Computed values

Within r2SCAN+rVV10, monoclinic ordered Sn₀.₅Ge₀.₅S (P2₁) is found to have a bulk modulus of 29 GPa.
Within r²SCAN, triclinic ScYTe₂Se₂ (P1̄) is found to have a bulk modulus of 45 GPa.
Within r²SCAN, cubic TaAlCaBaO₆ (F4̄3m) is found to have a bulk modulus of 177 GPa.
Within r²SCAN, tetragonal Sc₅CN₄ (I4/m) is found to have a bulk modulus of 201 GPa.
Within r²SCAN, cubic Zn₃Sb₂Se₆ (I4̄3m) is found to have a bulk modulus of 25 GPa.
La2InN3 (Pnma) was studied in r²SCAN, where its bulk modulus equals 123 GPa.
Within r²SCAN, Zr3Zn2AlN (Fd-3m) is found to have a bulk modulus of 141 GPa.
Within r²SCAN, CuTaVO6 (P21/c) is found to have a bulk modulus of 123 GPa.
Within r²SCAN, cubic RuY₂ (Fm3̄m) (spin polarization neglected) is found to have a bulk modulus of 75 GPa.
CsRbKSb (F-43m) was studied in r2SCAN+rVV10, where its bulk modulus equals 15 GPa.
Within r²SCAN, rhombohedral BeNa₄N₂ (R3̄m) is found to have a bulk modulus of 46 GPa.
cubic Co₂ZnSe₄ (Fd3̄m) was studied in r2SCAN+rVV10, where its bulk modulus equals 99 GPa.
Within r²SCAN, CdV2O6 (C2/m) is found to have a bulk modulus of 39 GPa.
Within r2SCAN+rVV10, hexagonal ordered WSe₁.₅S₀.₅ (P6₃/mmc) is found to have a bulk modulus of 53 GPa.
Within r²SCAN, wolframite InTaO4 (P2/c) is found to have a bulk modulus of 190 GPa. Experimentally, it has a bulk modulus of 179 GPa (powder, X-ray diffraction under pressure).
tetragonal BiO₂F (P4/mmm) was studied in r²SCAN, where its bulk modulus equals 83 GPa.